Simulation summary

Compound  Space group  System  Method  Result  expt.
BeCr2O4  Pnma  -  r2SCAN+U  D_calc 4.63 g/cm^3; formation energy ΔE_cp relative to the most competing phases -15 meV atom⁻¹  density = 4.42 g/cm³
NaScTi2O6  R-3  -  DFT-HSE06  calculated direct gap E_g^dir 5.22 eV  -
Cs2CeF6  Fm-3m  -  DFT-r2SCAN  bulk elastic modulus 13 GPa  -
K2SrOs2O7  I4/mmm  -  DFT-r2SCAN  calculated direct gap E_g^dir 1.01 eV  -
AgAuCl4  P2_1/c  -  DD-r2SCANH with spin-orbit coupling  calculated VBM–CBM gap 1.64 eV  -
GdPt2Zn  Fm-3m  -  DFT-PBE  maximum atomic magnetic moment μ_max 6.92 μB; saturation magnetic polarisation J_s 0.00 T; abs(P(E_F)) 0.0 %; E(lowest non-FM order) − E(FM) -4 meV per magnetic atom  -
Ca2AsI  R-3m  spin polarization neglected  DFT-r2SCAN  bulk elastic modulus 34 GPa  -
BaSr2Cl6  Immm  start: r²SCAN  G₀W₀@r2SCAN  smallest vertical quasi-particle gap at the G₀W₀ level with an r²SCAN reference 8.29 eV; difference between the direct and fundamental band gaps (G0W0 from r2SCAN) 0.15 eV  -
Y2Os2Al2B  I4/mmm  -  DFT-r2SCAN  D_calc 7.97 g/cm^3; E_coh per atom 5.96 eV atom⁻¹; N(E_F) 0.44 per eV per atom  -
ScReSn4  I4/mcm  -  DFT-r2SCAN  magnetic moment per atom 0.00 Bohr magnetons per atom  -
NaYCu2O4  P2_1/m  -  r2SCAN+rVV10  E_f -1.92 eV atom⁻¹  -
Bi2Ge3Te6  R-3m  compare: mixture  DFT-PBEsol  V_0 (PBEsol) 29.24 Å^3/atom; PBEsol formation energy -0.145 eV atom⁻¹  formation enthalpy = -266.9 kJ/mol (powder, 298 K, EMF of concentration cells); Bi2Ge3Te6 (R3m): volume = 28.37 Å³/atom (diffraction)
Li2ClF  R-3m  -  DFT-r2SCAN  D_calc 2.30 g/cm^3; formation energy ΔE_cp relative to the most competing phases 142 meV atom⁻¹; E_coh per atom 3.81 eV atom⁻¹  -
TlPt2O3  R-3m  -  r2SCAN+rVV10  D_calc 10.91 g/cm^3; formation energy ΔE_cp relative to the most competing phases 151 meV atom⁻¹; E_coh per atom 4.43 eV atom⁻¹  -
rutile-type RuO2  -  -  DFT-PBEsol  intrinsic resistivity at 300 K 40.8 μΩ-cm  resistivity = 35.2 μΩ cm (295 K)
Ca2N  R-3m  -  rev-vdW-DF2  E_f -0.90 eV atom⁻¹  -